DFT results

Pb₂OSe (Pmmn, no. 59) was studied in DFT-HSE06, where its theoretical band gap equals 1.50 eV.

Within r²SCAN+rVV10, Hg₃Te₂I₂ (I2₁2₁2₁, no. 24) is found to have a theoretical band gap of 1.74 eV. Experiment gives Hg3Te2I2 (monoclinic, C2/c) a band gap of 2.1 eV.

Within DD-r²SCANH with spin-orbit coupling, CsAlF₄ (I4₁/a, no. 88) is found to have a theoretical band gap of 13.17 eV.

Sr₈Al₁₂O₂₁Te₂ (Pm, no. 6) was studied in DD-RSH-CAM with spin-orbit coupling, where its theoretical band gap equals 4.62 eV.

Within DFT-HSE06, CsNbF6 (R-3) is found to have a theoretical band gap of 7.63 eV.

Within DFT-PBEsol, CaCuZn (Pnma) is found to have a theoretical band gap of 0.00 eV.

Lu₂Ir₂Si (Immm, no. 71) was studied in r²SCAN+rVV10, where its theoretical band gap equals 0.00 eV.

PbMoO₄ (Cmcm, no. 63) was studied in DFT-HSE06, where its theoretical band gap equals 4.39 eV.

AgScS₂ (C222₁, no. 20) was studied in r²SCAN+rVV10, where its theoretical band gap equals 1.31 eV.

Cd(SCN)2 (Pnnm) was studied in DFT-HSE06, where its theoretical band gap equals 4.45 eV.

α-BiI was studied in DFT-HSE06, where its theoretical band gap equals 1.17 eV. As measured, it has a band gap of 0.17 eV (roughly, a direct gap, at 80 K, by angle-resolved photoemission, on a single crystal).

KNaTlPO₄ (P2₁/m, no. 11) was studied in DFT-HSE06, where its theoretical band gap equals 5.04 eV.